First-principles data

With r2SCAN+DMFT at 600 K with no U on the anions, we obtain for Pb2YRuO6 (C2/m, #12) (double counting: following, bands: r2scan, kelvin: 600, wavelength: 633) (remark: as a metal, which may be false) a gap of the paramagnet in DMFT's optics of 0.0 eV, a reflectance at 633 nm by DMFT of 24 %, an absorption coefficient at 633 nm by DMFT of 13.7 per μm, a weight of the conductivity under 0.5 eV by DMFT, as a share of the bands' of 30 %, a solar absorptance of a metal's flat surface by DMFT of 75 % and a daylight transmittance of a metal's 10 nm film by DMFT of 62 %.
Calculations on MnPtO4 (P21212, #18) (double counting: following, bands: pbesol, kelvin: 600, wavelength: 633) with PBEsol+DMFT at 600 K with no U on the anions yield a gap of the paramagnet in DMFT's optics of 0.6 eV, a reflectance at 633 nm by DMFT of 33 %, an absorption coefficient at 633 nm by DMFT of 19.0 per μm, a photon energy at which an insulator's absorption reaches 5 per μm by DMFT of 1.1 eV and a solar absorptance of an insulator's 200 nm film by DMFT of 83 %.
Calculations on delafossite CuFeO2 (R-3m) (double counting: following, bands: pbesol, kelvin: 600, wavelength: 633) with PBEsol+DMFT at 600 K with no U on the anions yield a gap of the paramagnet in DMFT's optics of 1.8 eV, a reflectance at 633 nm by DMFT of 20 %, an absorption coefficient at 633 nm by DMFT of 0.3 per μm, a photon energy at which an insulator's absorption reaches 5 per μm by DMFT of 2.6 eV and a solar absorptance of a 200 nm film by DMFT of 20 %. Measurements on CuFeO2 (R-3m) find a band gap of 1.15 eV (optical).
With r2SCAN+DMFT at 600 K with no U on the anions, we obtain for NiMn2GeO6 (R3) (double counting: following, bands: r2scan, kelvin: 600, wavelength: 633) a gap of the paramagnet in DMFT's optics of 1.9 eV, a reflectance at 633 nm by DMFT of 18 %, an absorption coefficient at 633 nm by DMFT of 2.2 per μm, a photon energy at which an insulator's absorption reaches 5 per μm by DMFT of 2.2 eV and a solar absorptance of a 200 nm film by DMFT of 30 %.
With r2SCAN+DMFT at 600 K with no U on the anions, we obtain for Ni3MnSc4O12 (P-1, #2) (double counting: following, bands: r2scan, kelvin: 600, wavelength: 633) (remark: as a metal, which may be false) a gap of the paramagnet in DMFT's optics of 0.0 eV, a reflectance at 633 nm by DMFT of 20 %, an absorption coefficient at 633 nm by DMFT of 10.8 per μm, a weight of the conductivity under 0.5 eV by DMFT, as a share of the bands' of 17 %, a solar absorptance of a metal's flat surface by DMFT of 79 % and a daylight transmittance of a metal's 10 nm film by DMFT of 71 %.
Calculations on Fe5Ti2WO12 (P1, #1) (double counting: following, bands: pbesol, kelvin: 600, wavelength: 633) with PBEsol+DMFT at 600 K with no U on the anions yield a gap of the paramagnet in DMFT's optics of 1.4 eV, a reflectance at 633 nm by DMFT of 19 %, an absorption coefficient at 633 nm by DMFT of 5.3 per μm, a photon energy at which an insulator's absorption reaches 5 per μm by DMFT of 1.9 eV and a solar absorptance of an insulator's 200 nm film by DMFT of 44 %.
With r2SCAN+DMFT at 600 K with no U on the anions, we obtain for NiVO3 (P-1, #2) (double counting: following, bands: r2scan, kelvin: 600, wavelength: 633) (remark: as a metal, which may be false) a gap of the paramagnet in DMFT's optics of 0.0 eV and a reflectance at 633 nm by DMFT of 20 %.
With PBEsol+DMFT at 600 K with no U on the anions, we obtain for Pb2MnTiO6 (I4mm, #107) (double counting: following, bands: pbesol, kelvin: 600, wavelength: 633) a gap of the paramagnet in DMFT's optics of 1.6 eV, a reflectance at 633 nm by DMFT of 31 %, an absorption coefficient at 633 nm by DMFT of 6.5 per μm, a photon energy at which an insulator's absorption reaches 5 per μm by DMFT of 1.9 eV and a solar absorptance of an insulator's 200 nm film by DMFT of 40 %.
With r2SCAN+DMFT at 600 K with no U on the anions, we obtain for TiV6O8 (I-42m, #121) (double counting: following, bands: r2scan, kelvin: 600, wavelength: 633) a gap of the paramagnet in DMFT's optics of 1.9 eV, a reflectance at 633 nm by DMFT of 19 %, an absorption coefficient at 633 nm by DMFT of 1.2 per μm, a photon energy at which an insulator's absorption reaches 5 per μm by DMFT of 2.3 eV and a solar absorptance of a 200 nm film by DMFT of 28 %.
With r2SCAN+DMFT at 600 K with no U on the anions, we obtain for ZnCrRhO4 (P4122, #91) (double counting: following, bands: r2scan, kelvin: 600, wavelength: 633) a gap of the paramagnet in DMFT's optics of 1.8 eV, a reflectance at 633 nm by DMFT of 20 %, an absorption coefficient at 633 nm by DMFT of 0.9 per μm, a photon energy at which an insulator's absorption reaches 5 per μm by DMFT of 2.3 eV and a solar absorptance of a 200 nm film by DMFT of 27 %.
With PBEsol+DMFT at 600 K with no U on the anions, we obtain for Mn2PtO6 (P42/mnm, #136) (double counting: following, bands: pbesol, kelvin: 600, wavelength: 633) a gap of the paramagnet in DMFT's optics of 0.6 eV, a reflectance at 633 nm by DMFT of 33 %, an absorption coefficient at 633 nm by DMFT of 17.4 per μm, a photon energy at which an insulator's absorption reaches 5 per μm by DMFT of 1.3 eV and a solar absorptance of an insulator's 200 nm film by DMFT of 75 %.
Calculations on BiVO3 (P21/c, #14) (double counting: following, bands: r2scan, kelvin: 600, wavelength: 633) with r2SCAN+DMFT at 600 K with no U on the anions (remark: as a metal, which may be false) yield a gap of the paramagnet in DMFT's optics of 0.0 eV, a reflectance at 633 nm by DMFT of 24 %, an absorption coefficient at 633 nm by DMFT of 10.5 per μm, a weight of the conductivity under 0.5 eV by DMFT, as a share of the bands' of 2 %, a solar absorptance of a metal's flat surface by DMFT of 75 % and a daylight transmittance of a metal's 10 nm film by DMFT of 70 %.
With r2SCAN+DMFT at 600 K with no U on the anions, we obtain for CrV2O4 (Imma, #74) (double counting: following, bands: r2scan, kelvin: 600, wavelength: 633) a gap of the paramagnet in DMFT's optics of 1.5 eV, a reflectance at 633 nm by DMFT of 22 %, an absorption coefficient at 633 nm by DMFT of 6.5 per μm, a photon energy at which an insulator's absorption reaches 5 per μm by DMFT of 1.9 eV and a solar absorptance of a 200 nm film by DMFT of 48 %.
Calculations on FeRh2O4 (I41/amd, #141) (double counting: following, bands: pbesol, kelvin: 600, wavelength: 633) with PBEsol+DMFT at 600 K with no U on the anions yield a gap of the paramagnet in DMFT's optics of 0.6 eV, a reflectance at 633 nm by DMFT of 29 %, an absorption coefficient at 633 nm by DMFT of 15.8 per μm, a photon energy at which an insulator's absorption reaches 5 per μm by DMFT of 1.3 eV and a solar absorptance of a 200 nm film by DMFT of 76 %.
Calculations on beta-BFO (Pnma, #62) (double counting: following, bands: pbesol, kelvin: 600, wavelength: 633) with PBEsol+DMFT at 600 K with no U on the anions yield a gap of the paramagnet in DMFT's optics of 1.8 eV, a reflectance at 633 nm by DMFT of 24 %, an absorption coefficient at 633 nm by DMFT of 0.8 per μm, a photon energy at which an insulator's absorption reaches 5 per μm by DMFT of 2.4 eV and a solar absorptance of a 200 nm film by DMFT of 25 %.
Calculations on V5O6 (P-1, #2) (double counting: following, bands: r2scan, kelvin: 600, wavelength: 633) with r2SCAN+DMFT at 600 K with no U on the anions (remark: as a metal, which may be false) yield a gap of the paramagnet in DMFT's optics of 0.0 eV, a reflectance at 633 nm by DMFT of 19 %, an absorption coefficient at 633 nm by DMFT of 17.7 per μm, a weight of the conductivity under 0.5 eV by DMFT, as a share of the bands' of 9 %, a solar absorptance of a metal's flat surface by DMFT of 77 % and a daylight transmittance of a metal's 10 nm film by DMFT of 70 %.
Calculations on VWO4 (Cmmm, #65) (double counting: following, bands: r2scan, kelvin: 600, wavelength: 633) with r2SCAN+DMFT at 600 K with no U on the anions (remark: as a metal, which may be false) yield a gap of the paramagnet in DMFT's optics of 0.0 eV, a reflectance at 633 nm by DMFT of 24 %, an absorption coefficient at 633 nm by DMFT of 9.6 per μm, a weight of the conductivity under 0.5 eV by DMFT, as a share of the bands' of 3 %, a solar absorptance of a metal's flat surface by DMFT of 78 % and a daylight transmittance of a metal's 10 nm film by DMFT of 62 %.
Calculations on alpha-Fe2O3 (R-3c) (double counting: following, bands: pbesol, kelvin: 600, wavelength: 633) with PBEsol+DMFT at 600 K with no U on the anions yield a gap of the paramagnet in DMFT's optics of 2.7 eV, a reflectance at 633 nm by DMFT of 11 %, an absorption coefficient at 633 nm by DMFT of 0.0 per μm, a photon energy at which an insulator's absorption reaches 5 per μm by DMFT of 3.2 eV and a solar absorptance of an insulator's 200 nm film by DMFT of 7 %. Experimentally, Fe2O3 (hematite, R-3c) has a band gap of 2.1 eV (n-type).
Calculations on Nb3VO5 (P-1, #2) (double counting: following, bands: r2scan, kelvin: 600, wavelength: 633) with r2SCAN+DMFT at 600 K with no U on the anions yield a gap of the paramagnet in DMFT's optics of 1.2 eV, a reflectance at 633 nm by DMFT of 39 %, an absorption coefficient at 633 nm by DMFT of 21.4 per μm, a photon energy at which an insulator's absorption reaches 5 per μm by DMFT of 1.3 eV and a solar absorptance of an insulator's 200 nm film by DMFT of 70 %.
Calculations on Ta6V3O11 (P-3m1, #164) (double counting: following, bands: r2scan, kelvin: 600, wavelength: 633) with r2SCAN+DMFT at 600 K with no U on the anions yield a gap of the paramagnet in DMFT's optics of 1.4 eV, a reflectance at 633 nm by DMFT of 32 %, an absorption coefficient at 633 nm by DMFT of 7.5 per μm, a photon energy at which an insulator's absorption reaches 5 per μm by DMFT of 1.8 eV and a solar absorptance of an insulator's 200 nm film by DMFT of 51 %.
Calculations on lead manganite (P63/mmc, #194) (double counting: following, bands: pbesol, kelvin: 600, wavelength: 633) with PBEsol+DMFT at 600 K with no U on the anions yield a gap of the paramagnet in DMFT's optics of 1.1 eV, a reflectance at 633 nm by DMFT of 32 %, an absorption coefficient at 633 nm by DMFT of 10.5 per μm, a photon energy at which an insulator's absorption reaches 5 per μm by DMFT of 1.7 eV and a solar absorptance of an insulator's 200 nm film by DMFT of 55 %.
Calculations on Nb2VO4 (Pnnm, #58) (double counting: following, bands: r2scan, kelvin: 600, wavelength: 633) with r2SCAN+DMFT at 600 K with no U on the anions yield a gap of the paramagnet in DMFT's optics of 1.5 eV, a reflectance at 633 nm by DMFT of 31 %, an absorption coefficient at 633 nm by DMFT of 12.2 per μm, a photon energy at which an insulator's absorption reaches 5 per μm by DMFT of 1.7 eV and a solar absorptance of an insulator's 200 nm film by DMFT of 53 %.